Calculated properties

[GGA-PBE] ordered Hf0.75Zr0.25O2 [P-4m2]: mean atomic volume = 11.3 A^3/atom
[PW91] rutile-type silicon(IV) oxide: calculated bandgap energy = 5.40 eV [measured: optical gap 8.75 eV (single crystal, 290 K, optical absorption threshold)]